Calculated properties

Calculations on InSb-I with RPBE yield a compression modulus of 32 GPa. As measured, it has a bulk modulus of 46.7 GPa.
With r2SCAN0, we obtain for orthorhombic CsErZnSe₃ [#63] (remark: 4f levels left out) a calculated direct gap Eg^dir of 4.13 eV. In the lab, CsErZnSe3 (Cmcm) shows an optical gap of 2.56 eV (for the face normal to the 10.9 Å axis, at an unstated temperature, by optical absorption, on a single crystal).
Calculations on NaCl-type CeS with PBEsol yield an enthalpy of formation of -2.08 eV per atom. Experiment gives it a formation enthalpy of -456.5 kJ/mol (cubic, 298 K).
With r2SCANh, we obtain for L12-ordered CrPt₃ (remark: in its own antiferromagnetic order) a magnetic moment per atom of 0.00 μ_B/atom. As measured, CrPt3 (Pm-3m) has a saturation moment per atom of 0.545 μB (Cu3Au type, 0 K, ordered state).
Calculations on chalcopyrite CdSiAs2 [I-42d] with B3LYP yield an enthalpy of formation of -0.19 eV per atom. Experiment gives it a formation enthalpy of -74.5 kJ/mol.
With PBE, we obtain for chalcopyrite CuGaTe₂ an enthalpy of formation of -0.28 eV per atom. In experiments on CuGaTe2 (I-42d), the formation enthalpy is -168.2 kJ/mol.
With HSE06 with spin-orbit coupling, we obtain for wurtzite GaN [P63mc] (on the r2SCAN structure) a calculated direct gap Eg^dir of 3.19 eV. In the lab, GaN (P63mc) shows a band gap of 3.5 eV (hexagonal, 0 K).
Calculations on Yb2CdS4 [Fd-3m] with r2SCAN yield an enthalpy of formation of -1.68 eV per atom.
With PBEsol, we obtain for Zn2Te3O8 [C2/c] a total (electronic + ionic) dielectric constant of 18.3. In the lab, it shows a static permittivity of 16.2 (polycrystal, microwave measurement).
Calculations on CaSiN2 [Pbca] with rev-vdW-DF2 yield a length of lattice vector a of 5.117 Å, a b-axis length of 10.187 Å and a c-axis lattice parameter of 14.857 Å. When it is measured, a = 5.123, b = 10.207, c = 14.823 Å (150 K, diffraction, on the paper's own axes).
With LDA, we obtain for monoclinic ZnWO₄ [#13] an ion-clamped dielectric constant of 5.54.
With BLYP, we obtain for Co2FeGa [Fm-3m] a local spin moment on Co of 1.22 Bohr magnetons and a local spin moment on Fe of 2.77 Bohr magnetons.
Calculations on Nowotny–Juza LiZnN (structure from r2SCAN relaxation) with CAM-B3LYP yield a calculated band-gap energy of 4.85 eV. Experiment gives LiZnN (F-43m) a band gap of 1.91 eV (at an unstated temperature).
With HSEsol, we obtain for monoclinic CsBa₂SnS₄Cl [#14] a V/N of 30.2 Å3/atom. When CsBa2SnS4Cl (P21/c) is measured, the volume is 30.44 Å³/atom (153 K, diffraction).
Calculations on filled skutterudite LaFe₄Sb₁₂ with PBE0 yield a length of lattice vector a of 9.237 Å. Experiment gives it a = 9.139 Å (filled skutterudite).
With rev-vdW-DF2, we obtain for berthierite (FeSb₂S₄) [#62] a magnetic moment per atom of 0.00 μ_B/atom.
With HSEsol, we obtain for cubic SrF₂ a TO phonon frequency at Γ of 221 cm-1. Experimentally, it has a zone-centre TO phonon of 217 cm⁻¹ (fluorite, infrared-active F1u mode).
With LAK, we obtain for orthorhombic Fe₇C₃ [#62] a magnetic moment per atom of 1.72 μ_B/atom.
Calculations on B2 TiCo with revTPSS yield a V/N of 12.9 Å3/atom.
Calculations on orthorhombic GdScO₃ [#62] with PBE+D3 yield an enthalpy of formation of -3.59 eV per atom.
Calculations on Cu3Au-type ScPt₃ with vdW-DF3-opt2 yield a length of lattice vector a of 3.977 Å. Experimentally, it has a = 3.958 Å (ordered Cu3Au type).
Calculations on Bi2WO6 [Pca21] (on the r2SCAN structure) with LAK yield a calculated band-gap energy of 2.68 eV.
Calculations on colquiriite LiCaAlF₆ with BLYP yield a c33 of 101 GPa, a c44 of 45.0 GPa and a c66 of 35.1 GPa.
With HSEsol, we obtain for orthorhombic VOCl [#59] a local spin moment on V of 1.50 Bohr magnetons. Measurements on it find an ordered moment of 1.48 μB (orthorhombic, for V, 4 K).
With PBE, we obtain for chalcopyrite TlCuSe₂ an enthalpy of formation of -0.23 eV per atom. Measurements on it find a formation enthalpy of -97.2 kJ/mol (298 K, EMF).
With PBEsol, we obtain for fcc Ir [Fm-3m] a longitudinal sound velocity of 5.60 km/s, a vT of 3.27 km/s and a Debye characteristic temperature of 447 K. Experimentally, it has a longitudinal speed of sound of 5380 m/s (fcc, 293 K), a transverse speed of sound of 3.145 km/s (298 K, quasi-isotropic) and a Debye temperature of 430 K (moderate-temperature value).
With rVV10, we obtain for trigonal Mn₂ZnAs₂ [#164] (remark: in its own antiferromagnetic order) a magnetic moment per atom of 0.00 μ_B/atom.
With r2SCANh, we obtain for α-Li₃BO₃ an ion-clamped dielectric constant of 2.49.
Calculations on AlB2-type HfB2 [P6/mmm] with PBE+D3 yield a shear modulus (isotropic average) of 256 GPa, an isotropic modulus of elasticity E of 579 GPa, an isotropic transverse contraction ratio of 0.130, a c11 of 624 GPa, a c12 of 64.8 GPa and a c13 of 128 GPa. As measured, it has a shear modulus of 236 GPa (hexagonal, average shear modulus), a Young's modulus of 500 GPa (polycrystal) and a Poisson's ratio of 0.12 (polycrystal).
With r2SCANh, we obtain for YPtSb [F-43m] an enthalpy of formation of -1.44 eV per atom.
With r2SCANh, we obtain for clathrate-I Ba₄Au₃Ge₂₀ (remark: perhaps far from converged in the k-mesh) a Debye characteristic temperature of 247 K. In experiments on Ba4Au3Ge20 (Pm-3n), the Debye temperature is 249 K (type-I clathrate, calorimetric, heat capacity).
With PBEsol, we obtain for tetragonal HfAu₂ [#139] a V/N of 17.9 Å3/atom.